Calculated properties

NaTl-type NaIn
functional: GGA-PBEsol
density of states within about 0.2 eV of the Fermi level: 0.237 states/eV per atom
mean Fermi velocity: 7.510 10⁵ m/s
Drude plasma energy (mean over directions): 3.684 eV
resistivity times mean free path, ρλ (mean over directions): 29.20 10⁻¹⁶ Ω m²

In in I4/mmm, +0.5% biaxial strain in the (001) plane
functional: GGA-PBEsol
density of states within about 0.2 eV of the Fermi level: 0.451 states/eV per atom
mean Fermi velocity: 15.08 10⁵ m/s
Drude plasma energy (mean over directions): 10.68 eV
Drude plasma energy (in the basal plane): 10.84 eV
Drude plasma energy (along c): 10.37 eV
resistivity times mean free path, ρλ (mean over directions): 6.959 10⁻¹⁶ Ω m²
experiment: unstrained In (I4/mmm): plasma energy 10.9 eV (unrestricted Drude plus two-Lorentz fit)

tantalum niobium germanide (TaNbGe) in No. 156
functional: GGA-PBE
density of states within about 0.2 eV of the Fermi level: 0.535 states/eV per atom
mean Fermi velocity: 3.952 10⁵ m/s

LiPd$_2$Sn intermetallic in No. 225
functional: DFT-LDA
density of states within about 0.2 eV of the Fermi level: 0.387 states/eV per atom
mean Fermi velocity: 8.825 10⁵ m/s
shear modulus (Hill average): 24.10 GPa
Young's modulus (Hill average): 68.34 GPa
elastic constant C11: 143.1 GPa
elastic constant C12: 136.2 GPa

cubic Laves phase LaRh$_2$
functional: r²SCAN
remark: doubtful
density of states within about 0.2 eV of the Fermi level: 0.459 states/eV per atom

B1 CdO, P = 6 GPa
functional: BLYP
density of states within about 0.2 eV of the Fermi level: 0.036 states/eV per atom

Ti2NbCN2 in I4mm
functional: PBE+rVV10L
density of states within about 0.2 eV of the Fermi level: 0.327 states/eV per atom

TiAg$_2$In intermetallic in No. 225
functional: MS2
density of states within about 0.2 eV of the Fermi level: 0.542 states/eV per atom
mean Fermi velocity: 4.033 10⁵ m/s

Hf2TiN3 in P-3m1
functional: WC
density of states within about 0.2 eV of the Fermi level: 0.336 states/eV per atom

tungsten vanadium nitride (WVN$_2$) in No. 187
functional: GGA-PBEsol
density of states within about 0.2 eV of the Fermi level: 0.470 states/eV per atom
mean Fermi velocity: 4.501 10⁵ m/s
shear modulus (Hill average): 246.5 GPa
Young's modulus (Hill average): 606.7 GPa
elastic constant C11: 710.3 GPa
elastic constant C12: 180.7 GPa

V$_3$Sn intermetallic in No. 223, in the V$_3$Ge lattice
functional: GGA-PBEsol
density of states within about 0.2 eV of the Fermi level: 1.380 states/eV per atom
largest spin moment on one atom: 0.000 μB

Ti2RuCu in P4/mmm
functional: GGA-PBE
density of states within about 0.2 eV of the Fermi level: 1.001 states/eV per atom
mean Fermi velocity: 2.477 10⁵ m/s

1T-LiTiS$_2$ in No. 164, +1.6% biaxial strain parallel to (11$\bar{2}$0), zero out-of-plane strain
functional: r²SCAN
density of states within about 0.2 eV of the Fermi level: 0.560 states/eV per atom
mean Fermi velocity: 3.431 10⁵ m/s
Drude plasma energy (mean over directions): 3.616 eV
resistivity times mean free path, ρλ (mean over directions): 15.17 10⁻¹⁶ Ω m²
energy relative to the unstrained cell: 4.199 meV/atom
mean in-plane stress, positive in tension: 2.512 GPa

VZrTi2N2 in Amm2
functional: GGA-PBE
density of states within about 0.2 eV of the Fermi level: 0.557 states/eV per atom

tantalum hafnium nitride (TaHfN) in No. 129
functional: r²SCAN
density of states within about 0.2 eV of the Fermi level: 0.415 states/eV per atom

Cu, P = 4.5 GPa
functional: r²SCAN
density of states within about 0.2 eV of the Fermi level: 0.282 states/eV per atom
mean Fermi velocity: 11.47 10⁵ m/s
Drude plasma energy (mean over directions): 9.360 eV
resistivity times mean free path, ρλ (mean over directions): 6.473 10⁻¹⁶ Ω m²
experiment: Cu (Fm-3m) at ambient pressure: plasma energy 8.76 eV (Drude fit to optical data)

TaWCu$_2$ intermetallic in No. 225
functional: GGA-PBE
density of states within about 0.2 eV of the Fermi level: 1.111 states/eV per atom
mean Fermi velocity: 2.994 10⁵ m/s

hexagonal close-packed Y, P = 3 GPa
functional: BLYP
density of states within about 0.2 eV of the Fermi level: 1.883 states/eV per atom
mean Fermi velocity: 2.661 10⁵ m/s
Drude plasma energy (mean over directions): 4.532 eV
Drude plasma energy (in the basal plane): 3.860 eV
Drude plasma energy (along c): 5.641 eV
resistivity times mean free path, ρλ (mean over directions): 8.773 10⁻¹⁶ Ω m²

TiPd2Sn in Fm-3m, on the lattice of TiNi2Sn
functional: DFT-LDA
density of states within about 0.2 eV of the Fermi level: 0.582 states/eV per atom
mean Fermi velocity: 3.564 10⁵ m/s

CsCl-type MgPd in No. 221
functional: GGA-PBEsol
density of states within about 0.2 eV of the Fermi level: 0.450 states/eV per atom
mean Fermi velocity: 7.835 10⁵ m/s
Drude plasma energy (mean over directions): 7.591 eV
resistivity times mean free path, ρλ (mean over directions): 8.049 10⁻¹⁶ Ω m²

Ag$_2$CuSn intermetallic in No. 119
functional: GGA-PBEsol
density of states within about 0.2 eV of the Fermi level: 0.255 states/eV per atom
shear modulus (Hill average): 24.22 GPa
Young's modulus (Hill average): 67.55 GPa
elastic constant C11: 126.9 GPa
elastic constant C12: 89.85 GPa
elastic constant C13: 99.87 GPa

CsN2 in I4/mmm
functional: r²SCAN
density of states within about 0.2 eV of the Fermi level: 0.647 states/eV per atom
mean Fermi velocity: 3.714 10⁵ m/s
Drude plasma energy (mean over directions): 3.387 eV
Drude plasma energy (in the basal plane): 2.913 eV
Drude plasma energy (along c): 4.177 eV
resistivity times mean free path, ρλ (mean over directions): 18.72 10⁻¹⁶ Ω m²

fluorite-type LaH2 in Fm-3m
functional: DFT-LDA
density of states within about 0.2 eV of the Fermi level: 0.312 states/eV per atom
mean Fermi velocity: 5.156 10⁵ m/s

CsBi intermetallic in No. 123
functional: r²SCAN
density of states within about 0.2 eV of the Fermi level: 0.400 states/eV per atom
mean Fermi velocity: 9.452 10⁵ m/s
shear modulus (Hill average): 18.73 GPa
Young's modulus (Hill average): 43.90 GPa
elastic constant C11: 49.35 GPa
elastic constant C12: 0.57 GPa

VB2 in R-3m
functional: r²SCAN
density of states within about 0.2 eV of the Fermi level: 0.190 states/eV per atom
Drude plasma energy (in the basal plane): 1.868 eV
resistivity times mean free path, ρλ (mean over directions): 45.88 10⁻¹⁶ Ω m²
resistivity times mean free path, ρλ (in the basal plane): 45.64 10⁻¹⁶ Ω m²

NbSiAs in No. 129
functional: r²SCAN
density of states within about 0.2 eV of the Fermi level: 0.184 states/eV per atom

cadmium selenide (CdSe) in No. 194
functional: GGA-PBEsol
density of states within about 0.2 eV of the Fermi level: 0.028 states/eV per atom
energy relative to the zinc blende structure: 122.9 meV/atom

Ru$_3$Ir intermetallic in No. 187
functional: GGA-PBEsol
density of states within about 0.2 eV of the Fermi level: 0.748 states/eV per atom
mean Fermi velocity: 6.186 10⁵ m/s
Drude plasma energy (mean over directions): 8.006 eV
Drude plasma energy (in the basal plane): 8.343 eV
Drude plasma energy (along c): 7.286 eV
resistivity times mean free path, ρλ (mean over directions): 5.224 10⁻¹⁶ Ω m²

Nb in Im-3m, -3% uniaxial strain along [110], other dimensions held
functional: TPSS
density of states within about 0.2 eV of the Fermi level: 1.466 states/eV per atom
mean Fermi velocity: 5.732 10⁵ m/s

fluorite-type AuGa$_2$
functional: PBE+D3
density of states within about 0.2 eV of the Fermi level: 0.310 states/eV per atom
mean Fermi velocity: 11.17 10⁵ m/s

barium germanide (BaGe) in No. 63
functional: r²SCAN
density of states within about 0.2 eV of the Fermi level: 0.241 states/eV per atom

A15 V$_3$Pt
functional: GGA-PBEsol
density of states within about 0.2 eV of the Fermi level: 1.342 states/eV per atom